First-principles data

monoclinic Li$_2$MgGeO$_4$ (lithium magnesium germanate) (C2/m, No. 12)
functional: DFT (PBEsol)
energy of formation: -2.2 eV per atom

monoclinic TaNbV$_2$O$_{10}$ (Pm, No. 6), -1.2% biaxial strain in the (100) plane
functional: DFT (PBEsol)
remark: without LO-TO splitting
top optical phonon: 1002 cm⁻¹

rhombohedral HfNbCN (R3m, No. 160), -0.5% uniaxial strain along [0001]
functional: DFT (PBEsol)
volume: 11 Å³ per atom

trigonal ordered Sc$_{0.5}$Al$_{0.5}$N (P3m1, No. 156), on the lattice of InAlN2
functional: DFT (PBEsol)
mean distance to the nearest neighbour: 1.974 Å
mean distance from the Sc site to its 4 nearest neighbours: 2.088 Å

V$_2$GeO$_2$, isolated sheet
functional: BLYP
net moment: 0.7 μB per atom

rhombohedral In$_5$Ga$_2$PAs$_6$ (R3m, No. 160)
functional: GFN1-xTB (tight binding)
remark: without LO-TO splitting
top optical phonon: 348 cm⁻¹

monoclinic TaWMo$_2$Se$_8$ (Cm, No. 8)
functional: DFT (LDA)
volume: 20 Å³ per atom

moissanite-6H (silicon carbide), started as P63mc (form 2)
functional: r2SCAN+D3(BJ)
volume: 10 Å³ per atom
experiment: volume 10.36 Å³/atom (6-layer polytype, diffraction)